## TiIn₂CaO₆ (R3, No. 146)
evGW@r2SCAN results
theoretical smallest direct gap: 4.880 eV

## TeO2 (Fdd2), +2% biaxial strain in the (001) plane
PBE0 results
theoretical smallest direct gap: 5.712 eV
expt.: unstrained TeO2 (alpha-TeO2 (paratellurite), P41212): smallest direct gap = 3.79 eV (powder, diffuse reflectance spectroscopy)

## HfSn₂F₈ (C2/m, No. 12)
HSE06+BSE results
binding energy of the lowest direct exciton: 1.190 eV
refractive index at 589 nm with excitons: 1.869

## KNaTeBr6 (P312), -0.5% uniaxial strain along [11-20]
B3PW91 results
theoretical band gap: 3.70 eV

## Cd3S2Te (Cmc21)
DFT-PBEsol results
formation energy: -0.54 eV/atom

## AlScMnS₂Se₂ (P1, No. 1)
BEEF-vdW results
mean electron effective mass: 2.51 m_e

## Ti₂In₂O₇ (C2/m, No. 12)
DFT-PBEsol results
bulk modulus: 135 GPa

## SnInNb₄Hf₄ (Cmmm, No. 65)
DFT-PBEsol results
lowest optical phonon at the zone centre (negative if imaginary): 69.41 cm⁻¹

## SnIn₄S₃ (I4/mmm, No. 139)
DFT-r2SCAN results
density: 5.940 g/cm³
mean distance to the nearest neighbour: 2.798 Å
lattice constant a: 5.776 Å
lattice constant c: 11.30 Å
mean distance from the Sn site to its 6 nearest neighbours: 2.898 Å

## Sr₂H₂O₂ClBr (P3m1, No. 156)
HSE06+BSE results
refractive index at 589 nm with excitons: 1.860

## In₂AuPd (Fm-3m, No. 225)
DFT (LDA) results
formation energy: -0.31 eV/atom

## CdMg3S2Te2 (Pm)
LMBJ results
remark: doubtful
hole mass (harmonic mean over directions): 0.562 m_e

## Cu2SnTe3 (Imm2), -0.8% biaxial strain in the (001) plane
HSE12s results
volume: 29.0 Å³/atom

## In₂PtRhTi₂ (P-6m2, No. 187)
DFT-PBEsol results
theoretical band gap: 0.00 eV

## Ba₃SiO (Imma, No. 74)
DFT-r2SCAN results
remark: without LO-TO splitting
highest zone-center phonon frequency: 309 cm-1

## monoclinic Cu₂SiS₃, under uniaxial strain of +3.6% in the [001] direction
DFT-PBEsol results
energy relative to the unstrained cell: 7.099 meV/atom
uniaxial stress, positive in tension: 3.740 GPa